Computed values

Within PBE+D3(BJ), a Bi dopant on a Se site (next to 3 Sn) in trigonal SnPtSe<sub>4</sub> (P-3m1) (1-in-16 replacement) is found to have a cell length a of 3.839 Å, a c-axis length of 10.69 Å, a mean dopant-site bond length (CN = 3) of 2.985 Å and a per-atom volume change ΔV/V<sub>0</sub> of 0.928 %.

rock-salt lanthanum monosulfide was studied in PBE, where its density of electronic states g(E) within roughly 0.2 eV on either side of the Fermi level equals 0.552 states/eV per atom and its mean Fermi velocity ⟨v<sub>F</sub>⟩ equals 7.147 10⁵ m/s.

monoclinic Nb<sub>2</sub>Mo<sub>2</sub>SeS<sub>5</sub> (Pm) was studied in LAK, where its density of electronic states g(E) within roughly 0.4 eV on either side of the Fermi level equals 0.338 states/eV per atom.

Within r2SCAN, orthorhombic Rh<sub>2</sub>Co<sub>2</sub>NiPtAl<sub>6</sub> (Imm2) (remark: doubtful: it includes the strain energy of another functional's geometry) is found to have an energy of mixing ΔE<sub>mix</sub> (reference states: RhCoNiAl<sub>3</sub> and RhCoPtAl<sub>3</sub>, both in space group Immm) of -10.74 meV/atom.

Within PBEsol, rhombohedral Li<sub>4</sub>NiHg<sub>2</sub>Sn (R3m) is found to have a cell length a of 4.459 Å and a c-axis length of 22.41 Å.

Within PBEsol, the rhombohedral ordered Cd<sub>0.5</sub>Hg<sub>0.5</sub>Te(11-20) surface (R3m) (4.6 Å thick film) is found to have a calculated minimum direct band gap of 1.600 eV.

the trigonal ordered Ga<sub>0.5</sub>Al<sub>0.5</sub>As(11-20) surface (P3m1) (10.0 Å thick film) was studied in PET-OMat-S+D3(BJ) (machine-learned potential), where its specific surface energy equals 0.8 J m-2.

The (010) surface of Ni2GeSi (P21/m) (6.8 Å film) was studied in optB86b-vdW, where its density of electronic states g(E) within roughly 0.2 eV on either side of the Fermi level equals 0.448 states/eV per atom.

Ti2W3 (C2/m) was studied in EAM (force field), where its lowest optical phonon frequency at Γ (imaginary shown as negative) equals 97.08 cm^-1.

Within PBE, beta-Sn (I41/amd) is found to have a V/N of 28 A^3/atom. Experimentally, it has a volume of 27.05 Å³/atom (diffraction).

A neutral Zn vacancy (site 1 of 2) in CdZnO2 (P3m1) (32-atom cell) was studied in r2SCAN, where its total magnetization of the cell equals 2 μB and its largest on-site spin moment equals 0.402 μB.

tetragonal ordered Pt<sub>2</sub>Si<sub>0.5</sub>Ge<sub>0.5</sub> (I4<sub>1</sub>/amd) was studied in PBEsol, where its density of electronic states g(E) within roughly 0.4 eV on either side of the Fermi level equals 0.271 states/eV per atom and its energy of mixing ΔE<sub>mix</sub> (reference states: Pt<sub>2</sub>Si and Pt<sub>2</sub>Ge, both in space group I4/mmm) equals 7.846 meV/atom.